Simulation summary

lanthanum gallate (LaGaO3) (space group Imma) | DFT-HSE06 | volume 11.7 Å³/atom [lab value: LaGaO3 (Pnma): volume 11.74 Å³/atom (diffraction)]